Formula; Symmetry; System; Functional; Remark; top zone-centre optical mode [cm-1]; observed
chalcopyrite AGSe; No. 122; -; r²SCAN; without LO-TO splitting; 240; highest zone-centre phonon 252 cm⁻¹ (by infrared spectroscopy)
orthorhombic NiSn2; No. 58; -; HSE06; "doubtful: it relaxed to a cell whose proportions differ from the given one's by over 8%; without LO-TO splitting"; 239; -
rhombohedral sodium bismuth sulfide; No. 166; lattice fixed to that of NaDyS2; r²SCAN; without LO-TO splitting; 272; -
cubic LaYAuZn; No. 216; -; PET-OMat-S (machine-learned potential); without LO-TO splitting; 124; -